1. Zr5TiAl3 (P6_3/mcm): r²SCAN atomic volume 20.1 Å³/atom
2. AlTaO4 (I4_1md): r²SCAN atomic volume 10.3 Å³/atom [lab value: AlTaO4 (C2/m): volume 11.73 Å³/atom (diffraction)]
3. LaMgNiSn2 (P4/nmm): r²SCAN atomic volume 23.2 Å³/atom
4. NaEuMo2O8 (I-4): r²SCAN atomic volume 13.0 Å³/atom
5. HfIr7 (Fm-3m): r²SCAN atomic volume 14.7 Å³/atom
6. PdPtCu3 (C2/m): r²SCAN atomic volume 13.0 Å³/atom
7. LuNiO3 (Imma): r2SCAN+U atomic volume 10.4 Å³/atom [lab value: LuNiO3 (P21/c): volume 10.31 Å³/atom (diffraction)]
8. Sr2PtAu3Ga4 (P-4m2): r²SCAN atomic volume 21.0 Å³/atom
9. Ba3BiSb2O9 (P-3m1): r²SCAN atomic volume 15.6 Å³/atom
10. LaNi3Ga2 (P6/mmm): r²SCAN atomic volume 15.5 Å³/atom
11. MgPt6Al (P4/mmm): r²SCAN atomic volume 14.9 Å³/atom
12. BaCoZnGa2 (P4/mmm): r²SCAN atomic volume 20.7 Å³/atom
13. Fe2Cu2Al3 (Cmmm): r²SCAN atomic volume 12.8 Å³/atom
14. Y4Au2Zn (R-3m): r²SCAN atomic volume 25.4 Å³/atom
15. Sc4ZrAl5 (P4/mmm): r²SCAN atomic volume 19.1 Å³/atom
16. Mg2SnS (R-3m): r²SCAN atomic volume 21.0 Å³/atom
17. K2MoO4 (C2/m): r²SCAN atomic volume 18.1 Å³/atom [lab value: volume 18.21 Å³/atom (diffraction)]
18. La3Sc2Ge3 (P6_3/mcm): r²SCAN atomic volume 26.3 Å³/atom
19. Y2RhSb (Amm2): r²SCAN atomic volume 24.3 Å³/atom
20. Ca13Al14 (C2/m): r²SCAN atomic volume 25.8 Å³/atom
21. Ca3Y3Si4 (Amm2): r²SCAN atomic volume 24.6 Å³/atom
22. C13H16N2O3 (P-1): r2SCAN+rVV10 atomic volume 8.4 Å³/atom
23. MnAu5Al2 (Pbam): r²SCAN atomic volume 16.6 Å³/atom
24. Ca2IrCu3Ga4 (P-4m2): r²SCAN atomic volume 17.4 Å³/atom